Simulation summary

MoW2(0 0 1) (space group I4/mmm, tetragonal), 4.7 Å thick | PBEsol | work function: 4.3 eV
Ge2V (space group P6_222, hexagonal) | PBEsol | lattice constant a: 4.758 Å | lattice constant c: 6.557 Å | density: 7.602 g/cm³ | mean distance to the nearest neighbour: 2.581 Å | shortest distance between two atoms: 2.580 Å; vs lab value: a = 4.806, c = 6.634 Å (C40 (CrSi2 type), metastable, synthesized at high pressure, X-ray powder diffraction)
Ni2Si (space group Fm-3m, cubic) | MACE-MPA-0 (machine-learned potential) | formation energy: -0.4 eV per atom; vs lab value: Ni2Si (Pnma): formation enthalpy = -33.6 kcal/mol (298 K)
Cu3Si, (100)-cut slab, roughly 7 angstroms thick | PBE | density of states within about 0.2 eV of the Fermi level: 0.261 states/eV per atom
ordered Zr0.5Ti0.5O2 (space group C2/m, monoclinic) | PBEsol | formation energy: -3.3 eV per atom; vs lab value: ZrTiO4 (Pbcn): formation enthalpy = -2024.1 kJ/mol (298 K)
CeCoSn (space group P4/nmm, tetragonal) | PBEsol | formation energy: -0.4 eV per atom
BaSrZrTiO6 (space group F-43m) | SCAN | electron effective mass: 0.62 electron masses
CaPd5 (space group P6/mmm, hexagonal) | PET-OMat-S (machine-learned potential) | volume: 18 Å³ per atom; vs lab value: volume = 16.15 Å³/atom (diffraction)